Computed values

We ran r2SCAN+rVV10 on RbCdBr3 (C2/c) and found that its formation energy per atom is -1.42 eV/atom. Experimentally, RbCdBr3 (Pnma) has a formation enthalpy of -727 kJ/mol (by solution calorimetry). We ran r²SCAN on an O_i center in C3 Mo1 Ti3 (#63) and found that its lattice volume expansion due to a single oxygen interstitial is 1.6 Å3 and its Δμ_tot of the cell upon incorporation of a single O atom is 0.00 μB. We ran r2SCAN+rVV10 on O5 Ra2 W1 (#62) and found that its formation energy per atom is -2.93 eV/atom. We ran r2SCAN+rVV10 on Cd2 O1 S1 (#33) and found that its calculated band gap is 0.87 eV. We ran r²SCAN on Ag1 Ca2 Cu2 (#65) and found that its K_0 is 49 GPa. We ran r²SCAN on Sc11Nb3O24 (P1) and found that its volume per atom is 11.4 Å^3/atom. When In1 Nb4 O48 P8 S4 Sc3 (#1) is calculated with r2SCANh, the formation energy per atom is -2.47 eV/atom. When a Na_Cd center in ordered CdSn0.5Si0.5P2 (#82) is calculated with r2SCAN, against HSE06's band edges, the acceptor ionisation energy (E_A − E_V) is 0.20 eV and the ionization energy of the deepest defect level, measured from the nearer band edge is 0.20 eV. When sodium ditungstate (Na2W2O7) (#36) is calculated with HSE, the calculated band gap is 3.59 eV. When Au10 Hf7 (#64) is calculated with r²SCAN, the total magnetic moment per atom is 0.00 μB/atom. When the (110) surface of Ag3 Ge5 P6 (#217) is calculated with r²SCAN, the ionization potential is 4.77 eV. When Ir2 Nd5 Pb1 (#140) is calculated with r²SCAN (remark: 4f moments left out; the magnetic order is undecided), the maximum magnetic moment on an individual atom is 0.04 μB, the magnetisation μ_0M is 0.03 T and the Fermi-level spin polarization magnitude is 4 %.